Crystal; Space group; Functional; E_form [eV/atom]; experimental value
Y2CI2; P-3m1, trigonal; r2SCAN+D4; -1.20; -
LiI·H2O; Pmma, orthorhombic; rev-vdW-DF2; -1.16; LiH2IO (Pm-3m): formation enthalpy = -590.5 kJ/mol, or -1.224 eV/atom (powder, 298.15 K, National Bureau of Standards evaluation of thermochemical measurements)
LaBe2N2; I4/mcm, tetragonal; DFT (r2SCAN); -1.23; -
CaLa3Sb2; I4mm, tetragonal; DFT (r2SCAN); -1.04; -
TiTa6W; R3m, rhombohedral; r2SCAN+rVV10; 0.01; -
RbSe; P63/m, hexagonal; DFT (r2SCAN); -1.07; -
SrLa2O4; Pnma, orthorhombic; DFT (r2SCAN); -3.44; -
LiYI3; P6322; r2SCAN+rVV10; -1.36; -
LiTi2In; I4/mmm; DFT (r2SCAN); -0.06; -
CuVO2F2; Cmcm, orthorhombic; r2SCAN+rVV10; -2.27; -
Re2Pt; Pnma, orthorhombic; DFT (r2SCAN); -0.17; -
tetragonal WO3; P4/nmm, tetragonal; DFT (r2SCAN); -2.31; WO3 (P21/c): formation enthalpy = -844.3 kJ/mol, or -2.1877 eV/atom (298 K)
rock-salt SnP; Fm-3m; DFT-PBEsol; -0.07; -
AuScGeTe3; R3m; r2SCAN+rVV10; -0.52; -
PdCu2H2; P-3m1, trigonal; DFT (r2SCAN); 0.08; -
BaPbW2O8; P2, monoclinic; DFT (r2SCAN); -2.42; -
Pb2O(CO3); P212121, orthorhombic; DFT (r2SCAN); -1.44; formation enthalpy = -920.5 kJ/mol (298 K)
ScCo2Si2; I4/mmm; r2SCAN+rVV10; -0.73; -
Li2MgMnO4; C2/m, monoclinic; r2SCAN+U; -2.38; -
Cs2CrSnBr6; P4/mmm, tetragonal; r2SCAN+rVV10; -1.39; -
AgAu3O6; I41/a, tetragonal; r2SCAN+rVV10; -0.10; -
AuAlS2; I-42d, tetragonal; DFT (r2SCAN); -0.71; -
Bi4Ni3Se3; R-3m, rhombohedral; DFT (r2SCAN); -0.08; -
Y3MgAg4; Im-3m; DFT (r2SCAN); -0.25; -